rVV10 run on GdRu2 (space group P63/mmc) finished: volume = 18.5 Å³/atom
r2SCAN0 run on tetragonal terbium(III) phosphate (TbPO4) (space group I4_1/amd, no. 141) finished: bulk modulus = 161 GPa
optB86b-vdW run on BaSn2S5 (space group Pccn) finished: lattice constant a = 6.703 Å, lattice constant b = 10.704 Å, lattice constant c = 11.257 Å; vs measured: a = 6.674, b = 10.607, c = 11.394 Å (293 K, diffraction, on the paper's own axes)
BEEF-vdW run on monoclinic lithium azide (LiN3) (space group C2/m, no. 12) finished: computed band gap = 3.75 eV